Simulation summary

Within HSE03, Ti2TaGe6 (space group C222) is found to have an atomic volume of 15.7 Å³/atom. Within DFT (PBEsol), potassium hexafluorobromate (space group R-3m) is found to have an atomic volume of 15.7 Å³/atom. Cd3S2Te (space group Imm2) was studied in r2SCAN meta-GGA, where its atomic volume equals 28.3 Å³/atom. Within PET-MAD-S 1.6 (machine-learned potential), CaPd2Au4 (space group I4/mmm) is found to have an atomic volume of 18.7 Å³/atom. Zr2GaC (space group R3m) was studied in PET-OMat-S (machine-learned potential), where its atomic volume equals 17.2 Å³/atom. Within r2SCAN meta-GGA, Mo6C5 (space group C2/m) is found to have an atomic volume of 11.4 Å³/atom. NbW4 (space group I4/m) was studied in HSE06 hybrid DFT, where its atomic volume equals 16.1 Å³/atom. Within SevenNet-0 (machine-learned potential), silver carbonate (space group P2_1/m) is found to have an atomic volume of 13.5 Å³/atom. In experiments on it, the volume is 12.57 Å³/atom (diffraction).